* ZrGe4SiN8 (R3m): GW (G0W0@r²SCAN) calculated direct band gap 2.626 eV
* PbO (Pnma), at 2 GPa: HSE calculated direct band gap 2.576 eV; vs experimental value: PbO (P4/nmm) at ambient pressure: smallest direct gap 2.84 eV (300 K, optical absorption)
* TiSiO4 (P2/c), on the lattice of SnSiO4: PBE0 calculated direct band gap 4.653 eV
* In3AlP3As (Cm), in the In3AlP3Sb lattice: BLYP calculated direct band gap 0.358 eV